DFT-r2SCAN run on Ag1 Lu1 Pb1 (F-43m), wavelength: 633, thickness: 10 finished: metric chroma (C*) = 2, solar-weighted absorptance of a planar surface = 49 %, T_vis (daylight, 10 nm thick film) = 19 %, hyperbolic bandwidth = 0.00 eV, reflectance difference between polarizations at 633 nm = 0 points
r2SCAN+rVV10 run on Ga1 S2 Y1 (R-3m) finished: average volume per atom = 23.6 Å³ per atom
DFT-r2SCAN run on O6 Pb1 Sr1 Ti2 (I4mm) finished: effective hole mass mh* along the direction of largest mass = 6.088 mₑ, separation ΔE between the top valence band and the next lower band at the hole band edge = 0.99 eV
r2SCAN+rVV10 run on Cl3 Rh1 Te6 (R-3c) finished: average effective mass of the heavier carrier = 0.96 mₑ
HSE06+D3 run on Cu1 Sc1 Te2 (P3m1) finished: calculated min. direct gap = 1.50 eV, density = 6.11 g/cm^3, E_hull (compound itself excluded from the hull) = 32 meV/atom
DFT-r2SCAN run on Pb1 Se2 Ta1 (P-6m2) finished: solar-weighted absorptance of a planar surface = 53 %, −ε1/ε2 at 633 nm = 0.00, reflectivity at 633 nm = 37 %
DFT-r2SCAN run on YTiNbO6 (P212121) (remark: without LO-TO splitting) finished: top zone-centre optical mode = 861 cm⁻¹
DFT-HSE06 run on F6 In2 Si1 (Fm-3m) finished: heat of formation = -2.65 eV/atom
DFT-r2SCAN run on Cu2AuVSe4 (P-42m) finished: density = 6.13 g/cm^3, E_hull (compound itself excluded from the hull) = 32 meV/atom, cohesive energy = 3.73 eV/atom
phonons alone in PBEsol, at 300 K run on LiZrSiAs (P4/nmm) finished: electron λ_mfp(300 K) = 17.0 nm
DFT-r2SCAN run on Pd1 Y1 Zn1 (Pnma) finished: net magnetic moment μ = 0.00 μB per atom
DD-r2SCANH with spin-orbit coupling run on scheelite ZrGeO4 finished: lowest direct band-to-band transition energy minus band gap in DD-r2SCANH = 0.17 eV
DFT-HSE06 run on Pt2InSe3 (R-3m) finished: calculated band-gap energy = 0.16 eV
r2SCAN+rVV10 run on CdAsP (I212121) finished: net magnetic moment μ = 0.00 μB per atom
r2SCAN+rVV10, from the Fermi surface run on CaCu5-type LaCu5 finished: ⟨ħω_p⟩ = 5.06 eV
r2SCAN, for the best-conducting or the mean polarisation run on Li1 Zn2 (I41/amd) finished: ħω_p of the lowest plasmon (most conductive polarisation or polarisation average) = 11.99 eV
r2SCAN+D4 run on HgICl (Pmc21) finished: calculated band-gap energy = 1.62 eV
r2SCAN+D4 run on Ag1 As1 Hg2 I2 (I-42d) finished: electron density-of-states effective mass = 0.10 mₑ, minimum CB to CB+1 separation ΔE_min around the CBM = 2.68 eV, m*e along the lightest axis = 0.11 mₑ, electron effective mass in the heaviest direction = 0.11 mₑ, energy separation to the next conduction band at the CBM = 2.83 eV, m*_DOS,h = 0.84 mₑ
r2SCAN+rVV10 with independent particles and r2SCAN+rVV10's gap, at long wavelengths run on Tl2PtCl6 (Fm-3m) finished: long-wavelength birefringence in the independent-particle approximation = 0.000, independent-particle refractive index in the long-wavelength limit = 2.28
rev-vdW-DF2 run on B3 Br2 Li2 N3 (P321) finished: average volume per atom = 16.3 Å³ per atom
PBE, for the best-conducting or the mean polarisation run on Au2 Bi2 Cs1 (I4/mmm), wavelength: 1550, thickness: 10 finished: ħω_p of the lowest plasmon (most conductive polarisation or polarisation average) = 8.30 eV
r2SCAN, averaged at 300 K run on gugiaite (Ca2BeSi2O7) finished: average hole effective mass = 4.06 mₑ
DFT-r2SCAN run on As1 K1 Sn1 (Pmn21) finished: average volume per atom = 32.2 Å³ per atom [measured: As1 K1 Sn1 (P63mc): volume 31.13 Å³/atom (diffraction)]
the Bethe-Salpeter equation (on r2SCAN's bands) run on Cl6 Cs2 In1 Y1 (Fm-3m) finished: Eb^BSE (lowest singlet exciton) = 0.677 eV, energy separation from S1 to the first bright excitonic state = 0.000 meV, ΔEST = 828.2 meV
r2SCAN+rVV10 run on Be1 F3 Li1 (Fmmm) finished: density = 1.82 g/cm^3, E_hull (compound itself excluded from the hull) = 90 meV/atom, cohesive energy = 4.96 eV/atom
DFT-HSE06 run on ordered BiI0.75Br0.25 (Cmc21) finished: calculated min. direct gap = 1.28 eV
r2SCAN+rVV10 run on K1 Se2 Zr1 (P63/mmc) (remark: the magnetic order is undecided) finished: net magnetic moment μ = 0.12 μB per atom
r2SCAN+rVV10 run on AgCuThTe3 (Cmcm) finished: average volume per atom = 26.4 Å³ per atom
DFT-r2SCAN run on Os1 Sc2 Tc1 (Fm-3m) finished: heat of formation = -0.19 eV/atom
DFT-r2SCAN run on H1 N1 Si2 Sr6 (C2/m) finished: heat of formation = -0.59 eV/atom
r2SCAN, quasi-harmonic to first order run on Cs1 F6 K1 Mg2 (Pm-3m) finished: average linear CTE at room temperature (r2SCAN) = 20.1 ppm/K, average Grüneisen parameter at room temperature (r2SCAN) = 1.63, isochoric temperature derivative of pressure at room temperature from r2SCAN = 4.30 MPa/K
HSE06 with spin-orbit coupling run on Ge1 Li2 Te3 (Imm2) finished: CBM spin splitting (HSE06) = 15 meV, Eg (HSE06+SOC) = 0.53 eV, fraction of the valence-band-edge spin texture along a single axis (HSE06) = 77 %, VBM spin splitting (HSE06) = 4 meV, HSE06 Rashba coefficient αR at the VBM = 0.15 eV Å, direct–fundamental bandgap difference ΔEg in HSE06 with SOC = 0.19 eV